formula & symmetry & case & functional & remark & result \\
\hline
Cu2Si2O5 & P1 & - & r²SCAN+U+rVV10 & - & crystal density 3.42 g/cm³ \\
ordered K$_{1.5}$Na$_{0.5}$SnO$_3$ & #12 & - & DFT-r2SCAN & - & magnetic moment 0.00 Bohr magnetons per atom \\
CrO$_4$V & #74 & - & r²SCAN+U & - & η$_{OER}$ 0.69 V; ΔG(OH* → O*) 0.96 eV; OH adsorption free energy 0.97 eV; absolute deviation of ΔG_O − ΔG_OH from 1.6 eV 0.64 eV \\
H$_2$MgRa$_2$S$_2$ & #115 & - & DFT-HSE06 & - & calculated bandgap energy 3.48 eV \\
Hf8Al2Pb2N5 & P-3m1 & - & DFT-r2SCAN & - & magnetic moment 0.00 Bohr magnetons per atom \\
Rb5Mn2O8(O2)2 & C2/m & - & DFT-r2SCAN & - & volume 18.3 Å^3/atom \\
Li23Zr12N23 & P31m & - & DFT-HSE06 & - & calculated bandgap energy 1.60 eV \\
ullmannite-type BiIrSe & - & (100) facet & the study of adsorption in HSE06+D4 (starting from r²SCAN+rVV10's structures) & at this coverage & energy of adsorption of hydrogen from D4-corrected HSE06 -0.63 eV \\
Sn4Se9 & P-3m1 & - & r²SCAN+rVV10 & - & crystal density 5.83 g/cm³; ΔE vs. competing phases 140 meV per atom; cohesive energy (E$_{coh}$) 3.21 eV atom⁻¹; total DOS at the Fermi energy 0.28 per eV per atom \\
PtAlSi & P42/mmc & - & DFT-r2SCAN & - & volume 16.2 Å^3/atom \\
AcB6 & Pm-3m & - & DFT-PBEsol & - & magnetic moment 0.00 Bohr magnetons per atom \\
ordered AgAlTe$_{0.5}$S$_{1.5}$ & #5 & (101) facet & DFT-r2SCAN & - & surface energy per unit area 0.49 J m-2 \\
Al$_2$TiV & #139 & - & DFT-r2SCAN & - & average formation energy E$_f$ for a vacancy set 2.00 eV \\
In13Ge2B2As15S64 & P1 & - & r²SCAN+rVV10 & - & crystal density 3.41 g/cm³; ΔE vs. competing phases 98 meV per atom; cohesive energy (E$_{coh}$) 3.39 eV atom⁻¹ \\
ordered LiSrGa$_{0.5}$Al$_{0.5}$N$_2$ & #2 & - & an estimate of Ce³⁺'s light (r²SCAN+U ΔSCF and a learned potential's force constants) & - & estimated Stokes shift of the Ce³⁺ emission 0.24 eV; predicted full width at half maximum of each of the two Ce³⁺ emission sub-bands at 300 K 210 meV \\
Se$_2$Ta & #12 & - & r²SCAN+D4 & - & magnetic moment 0.00 Bohr magnetons per atom \\
ordered Ga$_{1.75}$Al$_{0.25}$O$_3$ & #148 & - & r²SCAN+rVV10 & - & volume 9.4 Å^3/atom \\
Ga$_3$GdIn$_7$RbTe$_{12}$ & #5 & - & r²SCAN+rVV10 & - & volume 32.4 Å^3/atom \\
Ag$_5$BiCs$_{12}$CuTa$_5$Te$_{24}$ & #22 & - & r²SCAN+rVV10 & - & magnetic moment 0.00 Bohr magnetons per atom \\
La6MoSb2 & P-62m & (10-10) surface & DFT-r2SCAN & - & surface energy per unit area 0.73 J m-2 \\
Cd$_2$Cl$_6$Ru & #58 & $\mathrm{H_{i}}$ & r²SCAN+rVV10, against HSE06's band edges & - & depth of the defect's deepest level from the nearer band edge 0.90 eV; position of the defect's donor level below E$_{CBM}$ 1.67 eV; acceptor ionization energy ΔE$_A$ from the valence band edge 1.99 eV; formation energy of interstitial H⁺ with the Fermi level at the valence band maximum 0.88 eV \\
Ga$_5$N$_4$Ti$_8$ & #187 & - & DFT-r2SCAN & - & compression modulus 162 GPa \\
AgBaP & #194 & - & DFT-r2SCAN & - & formation energy -0.89 eV atom⁻¹ \\
AgCd3Te4 & I-42m & - & r²SCAN+rVV10 & - & calculated bandgap energy 0.00 eV \\
Bi$_2$Ca$_2$O$_7$ & #74 & - & DFT-r2SCAN & - & G 69 GPa; modulus of elasticity 174 GPa \\
B$_2$FeNi & #38 & - & DFT-r2SCAN & - & highest magnetic moment on any atom 1.81 Bohr magnetons; saturation magnetisation μ_0M_s 0.00 T; absolute value of the spin polarization at E$_F$ 0.00 %; energy change from FM to the most stable non-FM ordering -12 meV per magnetic atom \\
Cs$_2$Ge$_3$PtRh$_2$ & #63 & - & DFT-PBEsol & - & G 16 GPa; modulus of elasticity 43 GPa \\
HoLiTe$_2$ & #166 & - & DFT-r2SCAN & - & formation energy -1.52 eV atom⁻¹ \\
Si$_6$Ta$_2$Ti & #180 & - & r²SCAN+rVV10 & - & volume 14.2 Å^3/atom \\
AcAsSe$_4$Sr$_4$ & #87 & neutral $\mathrm{Va_{Se}}$ & r²SCAN+rVV10 & - & vacancy-induced change in total magnetic moment 0.00 Bohr magnetons \\
antifluorite Rb$_2$Se & - & - & DFT-HSE06 & - & calculated bandgap energy 2.72 eV \\
B$_5$CK & #129 & $\mathrm{H_{i}}$ & the study of a defect in HSE06 (with r²SCAN's lattice and size correction) & - & HSE06 donor charge transition level below the conduction band minimum 0.19 eV; defect acceptor charge transition level (CTL) relative to E$_V$ from the HSE06 hybrid functional 1.51 eV; HSE06-calculated depth ΔE of the deepest defect level from the closer of E$_c$ and E$_v$ 0.19 eV; HSE06 ΔE$_{form}$(H_i, q = +1) at the top of the valence band with the chemical potential taken from H$_2$ gas 1.46 eV \\